Calculated properties

We ran DFT (PBEsol) on hexagonal dichromium nitride and found that its lattice constant a is 4.720 Å and its lattice constant c is 4.358 Å. Experimentally, it has a = 4.8, c = 4.47 Å (ε, hexagonal).
When Pb2SSe in P4mm is calculated with DFT (PBEsol), the lattice constant a is 4.248 Å, the lattice constant c is 6.003 Å, the density is 8.053 g/cm³, the mean distance to the nearest neighbour is 2.992 Å and the shortest distance between two atoms is 2.987 Å.
When GaRbSeTe in Fmmm is calculated with DFT (PBEsol), the lattice constant a is 6.795 Å, the lattice constant b is 11.63 Å, the lattice constant c is 12.32 Å, the density is 4.937 g/cm³, the mean distance to the nearest neighbour is 2.737 Å and the mean distance from Rb to its 10 nearest neighbours is 3.571 Å.
When an O_{N} center (next to 6 Hf) in NbHf3N4 in Pm-3m (1 out of 16) is calculated with DFT (PBEsol), the lattice constant a is 4.464 Å, the mean distance from the doped site to its 6 nearest neighbours is 2.298 Å and the change in volume per atom is 0.039 %.
When a substitutional Rb impurity at the K site in potassium hexafluoroplatinate(IV) in #164 (1 in every 12 substituted) is calculated with DFT (PBE), the lattice constant a is 5.917 Å, the lattice constant c is 4.773 Å, the mean distance from the doped site to its 12 nearest neighbours is 3.007 Å and the change in volume per atom is 1.065 %.
When an Y_{Hf} center in Zr4Hf in P-6m2 (doped with 25% yttrium) is calculated with DFT (r2SCAN), the lattice constant a is 3.253 Å, the lattice constant c is 25.82 Å, the mean distance from the doped site to its 12 nearest neighbours is 3.319 Å and the change in volume per atom is 1.725 %.
When niobium nitride in I41md is calculated with DFT (PBE), the lattice constant a is 2.910 Å, the lattice constant c is 10.33 Å, the density is 8.116 g/cm³, the mean distance to the nearest neighbour is 2.224 Å and the shortest distance between two atoms is 2.224 Å. As measured, NbN (hexagonal) has a density of 8.4 g/cm³.
When Pd2GeSi in Pmn21 is calculated with DFT (r2SCAN), the lattice constant a is 3.465 Å, the lattice constant b is 5.746 Å and the lattice constant c is 6.214 Å.
When a N_{O} center (next to 1 Hf and 1 Ti) in HfGeTi2O8 in P3 (doped with 12.5% nitrogen) is calculated with DFT (r2SCAN), the lattice constant a is 5.974 Å, the lattice constant c is 9.797 Å, the mean distance from the doped site to its 2 nearest neighbours is 1.958 Å and the change in volume per atom is 2.871 %.
When an Ag_{Zn} center in ZnMg3O4 in Pm-3m (1 out of 4) is calculated with DFT (PBE), the lattice constant a is 4.304 Å, the mean distance from the doped site to its 6 nearest neighbours is 2.273 Å and the change in volume per atom is 2.212 %.
We ran DFT (PBE) on TiFe6Ge6 in P6/mmm and found that its lattice constant a is 5.024 Å and its lattice constant c is 8.066 Å. When TiFe6Ge6 (P6/mmm) is measured, a = 5.012, c = 7.991 Å (300 K, powder neutron diffraction).
We ran DFT (PBEsol) on Cd4MgSe2Te3 in I-4m2 and found that its lattice constant a is 4.490 Å, its lattice constant c is 31.06 Å, its density is 5.382 g/cm³, its mean distance to the nearest neighbour is 2.712 Å and its shortest distance between two atoms is 2.597 Å.
When Ni4ReMo in C2/m is calculated with DFT (PBE), the lattice constant a is 8.476 Å, the lattice constant b is 2.604 Å, the lattice constant c is 7.370 Å, the density is 11.72 g/cm³, the mean distance to the nearest neighbour is 2.537 Å and the β of the conventional cell is 115.8 °.
We ran DFT (PBE) on S substituting for N (site 4 of 4) in Si2GeN4 in P21/m (1 in 16) and found that its lattice constant a is 7.918 Å, its lattice constant b is 3.023 Å, its lattice constant c is 8.054 Å, its mean distance from the doped site to its 3 nearest neighbours is 2.179 Å and its change in volume per atom is 4.652 %.
When Zn4HfSrSb4 in P2/m is calculated with DFT (PBEsol), the lattice constant a is 6.767 Å, the lattice constant b is 4.773 Å, the lattice constant c is 7.153 Å and the β of the conventional cell is 91.94 °.
When wurtzite cadmium sulfide is calculated with DFT (PBEsol), the lattice constant a is 4.131 Å, the lattice constant c is 6.722 Å, the density is 4.829 g/cm³, the mean distance to the nearest neighbour is 2.525 Å and the shortest distance between two atoms is 2.525 Å. As measured, it has a = 4.135 Å (300 K) and a density of 4.9 g/cm³ (greenockite, 298 K, specific gravity).
When Cd3Se2Te in P63mc is calculated with DFT (r2SCAN), the lattice constant a is 4.441 Å, the lattice constant c is 21.76 Å, the density is 5.565 g/cm³, the mean distance to the nearest neighbour is 2.687 Å and the shortest distance between two atoms is 2.657 Å.
When Sn2TiSe6 in C2/m is calculated with PBE+D3(BJ), the lattice constant a is 13.41 Å, the lattice constant b is 3.733 Å, the lattice constant c is 8.764 Å, the density is 5.855 g/cm³, the mean distance to the nearest neighbour is 2.638 Å and the β of the conventional cell is 101.0 °.
We ran PBE+D3(BJ) on Mo4SSe7 in Cm and found that its lattice constant a is 25.95 Å, its lattice constant b is 3.261 Å and its lattice constant c is 5.647 Å.
We ran DFT (PBEsol) on PdTiSi2 in P21/m and found that its lattice constant a is 4.869 Å, its lattice constant b is 3.519 Å, its lattice constant c is 6.867 Å, its density is 5.951 g/cm³, its mean distance to the nearest neighbour is 2.419 Å and its β of the conventional cell is 93.42 °.
When a Na_{Rb} center in rock-salt rubidium hydride in Fm-3m (1 out of 27) is calculated with DFT (r2SCAN), the lattice constant a is 5.966 Å, the mean distance from the doped site to its 6 nearest neighbours is 2.760 Å and the change in volume per atom is -1.822 %.
We ran DFT (PBE) on Sn2Rb2O3 in R-3m and found that its lattice constant a is 6.238 Å, its lattice constant c is 15.34 Å, its density is 4.398 g/cm³, its mean distance to the nearest neighbour is 2.380 Å and its mean distance from Rb to its 6 nearest neighbours is 3.123 Å. In the lab, Sn2Rb2O3 (R-3m) shows a = 6.086, c = 15.101 Å (diffraction).
When a Nb_{Mo} center in Mo2W5 in I4/mmm (doped with 10% niobium) is calculated with DFT (PBE), the lattice constant a is 3.179 Å, the lattice constant c is 22.25 Å, the mean distance from the doped site to its 8 nearest neighbours is 2.765 Å and the change in volume per atom is 0.340 %.
When lead sulfide in P63mc is calculated with DFT (r2SCAN), the lattice constant a is 4.113 Å, the lattice constant c is 7.582 Å, the density is 7.155 g/cm³, the mean distance to the nearest neighbour is 2.836 Å and the shortest distance between two atoms is 2.836 Å. In the lab, PbS (galena, Fm-3m) shows a density of 7.6 g/cm³.
When CdMg5O6 in C2/m is calculated with DFT (PBE), the lattice constant a is 10.21 Å, the lattice constant b is 3.065 Å and the lattice constant c is 8.744 Å.
We ran rVV10 on a Fe_{Nb} center in MoNbSe4 in Pmma (doped with 25% iron) and found that its lattice constant a is 12.91 Å, its lattice constant b is 3.396 Å, its lattice constant c is 5.920 Å, its mean distance from the doped site to its 6 nearest neighbours is 2.491 Å and its change in volume per atom is -1.952 %.
When InAgI4 in P2/m is calculated with PBE+D3(BJ), the lattice constant a is 6.712 Å, the lattice constant b is 4.237 Å, the lattice constant c is 7.315 Å, the density is 5.829 g/cm³, the mean distance to the nearest neighbour is 2.943 Å and the β of the conventional cell is 90.25 °.
We ran DFT (PBEsol) on a F_{O} center in periclase (magnesium oxide) (1 out of 16) and found that its lattice constant a is 4.263 Å, its mean distance from the doped site to its 6 nearest neighbours is 2.222 Å and its change in volume per atom is 3.501 %.
We ran DFT (PBEsol) on a Sn_{In} center in corundum-type indium oxide in R-3c (doped with 25% tin) and found that its lattice constant a is 5.557 Å, its lattice constant c is 14.59 Å, its mean distance from the doped site to its 6 nearest neighbours is 2.150 Å and its change in volume per atom is 2.356 %.
We ran PBE+D3(BJ) on a Sb_{S} center (site 1 of 4) in Mo3TaS8 in Imm2 (doped with 12.5% antimony) and found that its lattice constant a is 3.179 Å, its lattice constant b is 24.63 Å, its lattice constant c is 5.566 Å, its mean distance from the doped site to its 3 nearest neighbours is 2.836 Å and its change in volume per atom is 3.345 %.
When a Bi_{Si} center in Ta2SiGe in Imm2 (1 out of 8) is calculated with DFT (PBE), the lattice constant a is 3.238 Å, the lattice constant b is 8.125 Å, the lattice constant c is 5.164 Å, the mean distance from the doped site to its 12 nearest neighbours is 2.991 Å and the change in volume per atom is 2.371 %.
When a Ge_{Si} center in sinoite (disilicon dinitride oxide) (1 out of 12) is calculated with DFT (r2SCAN), the lattice constant a is 8.927 Å, the lattice constant b is 5.523 Å, the lattice constant c is 4.878 Å, the mean distance from the doped site to its 4 nearest neighbours is 1.800 Å and the change in volume per atom is 1.274 %.